Calculated properties

| compound | symmetry | case | measured | functional | result |
|---|---|---|---|---|---|
| VW2 | - | (001) film, about 13 Å thick ({110} on the underlying cubic axes), with Mo for the outermost W | - | DFT-PBEsol | density of states within about 0.2 eV of the Fermi energy 0.707 states/eV per atom |
| Cu-Zn compound Cu3Zn | Pmmm, No. 47 | - | - | DFT-PBEsol | density of states within about 0.2 eV of the Fermi energy 0.305 states/eV per atom |
| Fe3CoNi4B4 | Amm2 | - | - | PET-OMat-S (machine-learned potential) | atomic volume 9 Å^3/atom |
| In2GaAl2P5 | R3m | (11-20) surface, 6.0 Å film | - | DFT-PBEsol | surface formation energy 0.8 J/m^2 |
| 4H-tin disulfide | - | two-dimensional structure, 4 layers thick | bulk SnS2 (4-layer polytype, P63mc): band gap 2.22 eV (optical absorption) | LDA (VWN) | computed energy gap 1.1 eV |
| ZnSiN2 | R3m | - | - | DFT (LDA) | electron effective mass 0.23 m_e |
| TiSiC2 | P3m1, No. 156 | Nb atom occupying a Ti lattice site (NbTi) (site 3 of 3), 1 out of 9 | - | DFT (r2SCAN) | lattice constant a 3.196 Å; cell parameter along the c axis 15.99 Å; average distance from the dopant site to its 4 nearest neighbors 2.030 Å; change in average atomic volume 0.654 % |
| GeHf5N8 | Pm, No. 6 | C atom occupying a N lattice site (CN) (site 4 of 8), C doping level: 12.5% | - | HSE06@PBE | computed energy of the lowest unoccupied state relative to the highest occupied state 1.999 eV; net spin magnetisation per cell 1 μ_B; maximum local spin moment 0.233 μ_B |